First-principles data

When chalcopyrite LiInSe2 is calculated with HSE06@PBE, the calculated VBM–CBM gap is 2.33 eV. Experimentally, LiInSe2 (Pna21) has a band gap of 2.83 eV (298 K).

We ran PBE on SmNi9Ga2 in R-3m, rhombohedral and found that its ΔHf is -0.21 eV per atom.

When Li3In2CoO6 in C2/m, monoclinic is calculated with r2SCAN (remark: doubtful), the orientationally averaged effective hole mass (harmonic average) is 5.376 m0.

When HfGe2SiO8 in Pm, monoclinic (+1.6% isotropic strain within the (001) plane) is calculated with SevenNet-0 (machine-learned potential), the total energy per atom referenced to zero strain is 5.437 meV per atom and the average of the two in-plane principal stresses (tension taken as positive) is 5.436 GPa.

We ran EAM (force field) on γ-CuTi-type ZrAg (remark: doubtful: it relaxed to a cell whose proportions differ from the given one's by over 8%) and found that its Hill-averaged shear modulus GH is 24.90 GPa, its polycrystalline Young's modulus (Hill) is 69.44 GPa, its elastic modulus C11 is 117.9 GPa, its elastic modulus C12 is 105.2 GPa, its elastic modulus C13 is 107.0 GPa and its elastic modulus C33 is 114.9 GPa.

When a freestanding sheet of ordered W0.5Mo0.5O3 is calculated with PBE, the unit-cell parameter a is 3.715 angstrom, the b-axis lattice constant is 3.849 angstrom, the average nearest-neighbor distance is 1.784 angstrom, the thickness between the outermost atoms is 6.456 angstrom, the shortest O–neighbor distance in the first coordination shell is 1.678 angstrom and the longest O bond length in the first coordination shell is 2.042 angstrom.

When ordered Mn2Ga0.5Al0.5B2 in C2/m, monoclinic (ε_biax = +1.5% in the (010) plane, all other strains zero) is calculated with LDA, the density of states N(E) averaged over approximately EF ± 0.2 eV is 0.699 states/eV per atom, the spin polarization P close to the Fermi level is 18.94 % and the largest local magnetic moment (spin contribution) is 0.376 μB.

We ran PBE+D3(BJ) on GaSe in P63/mmc (started as NiAs type) and found that its density of states N(E) averaged over approximately EF ± 0.2 eV is 0.287 states/eV per atom, its mean Fermi speed is 8.297 10⁵ m/s and its E − E(P-6m2) is 173.4 meV per atom.

We ran PBE on Co3Ni2Si10 in C2/m, monoclinic (-1.2% isotropic strain within the (001) plane) and found that its unit-cell parameter a is 12.46 angstrom, its b-axis lattice constant is 3.755 angstrom, its unit-cell parameter c is 9.328 angstrom, its calculated density is 4.975 g/cm³, its average nearest-neighbor distance is 2.301 angstrom and its shortest Ni–neighbor distance in the first coordination shell is 2.315 angstrom.

When Li2RhGa in F-43m, cubic is calculated with rev-vdW-DF2, the atomic volume is 13.4 Å³ per atom. As measured, it has a volume of 13.72 Å³/atom (diffraction).

We ran PBEsol on Hf2WTiO8 in Cmm2 (-3.6% uniaxial strain along [001]) and found that its atomic volume is 11.5 Å³ per atom.

We ran MACE-MPA-0 (machine-learned potential) on ordered Ge0.5Si0.5O2 in F-43m, cubic and found that its bulk modulus K is 128 GPa.